DFT results

Compound; Space group; Case; Theory; Remark; Result; experiment
Zr₄C₅; I4/m; -; DFT-PBEsol; -; "elastic stiffness c33 377.1 GPa; elastic stiffness c44 75.97 GPa; Poisson's ratio (Voigt–Reuss–Hill average) 0.294; longitudinal wave speed cL in a polycrystal 7.168 km s⁻¹; transverse sound velocity vt of the polycrystalline aggregate 3.871 km s⁻¹; ΘD (elastic) 533.3 K"; -
MgVFe₄; F-43m; -; DFT (LDA); doubtful; "electronic density of states near the Fermi level (within about 0.2 eV) 0.897 states/eV per atom; spin polarization around the Fermi energy -8.99 %; maximum local spin moment 1.795 μB"; -
RbAgSe; P4/nmm; -; DFT-PBEsol; -; calculated min. direct gap 0.409 eV; -
CoCuAg₈; Cmmm; in the CoCuPt₈ lattice; PET-OMat-S (machine-learned potential); without LO-TO splitting; highest Γ-point phonon frequency 238 cm^-1; -
Pb₄Zn₂S₃Se₃; P3m1; -; DFT-PBEsol; -; hole effective mass mh* harmonically averaged over directions 0.668 m_0; -
indium orthoarsenate; I4₁/a; -; GW (G₀W₀@HSE06); -; calculated band gap Eg 4.3 eV; -
Cr₂Pt; Fd-3m; -; DFT-PBEsol; -; lowest zone-centre optic mode frequency (negative when imaginary) 113.7 cm^-1; -
Zr₂SnN; R-3m; -; rSCAN; -; "electronic density of states near the Fermi level (within about 0.2 eV) 0.467 states/eV per atom; mean Fermi speed 5.976 10⁵ m/s"; -
Mo₃WS₁₂; P4; -; r²SCAN+rVV10; doubtful: it includes the strain energy of another functional's geometry; enthalpy of formation -0.5 eV/atom; -
Sn₃Ge₃S₂Te₄; Cm; -; optPBE-vdW; -; V/N 29 A^3/atom; -
AuGaS2; I-42d; -; MACE-MPA-0 (machine-learned potential); without LO-TO splitting; highest Γ-point phonon frequency 304 cm^-1; -
ilmenite-type sodium metaniobate; -; +2% (0001) biaxial strain; DFT-PBEsol; -; calculated min. direct gap 4.008 eV; unstrained NaNbO3 (Pbcm): smallest direct gap = 4.45 eV (295 K, spectroscopic ellipsometry)
HfRh₂Zn; Fm-3m; -; HISS; -; electronic density of states near the Fermi level (within about 0.2 eV) 0.096 states/eV per atom; -
Li₂LaGaO₄; I-42m; -; DFT-HSE06; without LO-TO splitting; highest Γ-point phonon frequency 635 cm^-1; -
Ge4S5Te3; P3m1; -; rVV10; -; bulk modulus B0 35 GPa; -
Au₃SnSb₂; Fmmm; -; DFT-r2SCAN; -; electronic density of states near the Fermi level (within about 0.4 eV) 0.444 states/eV per atom; -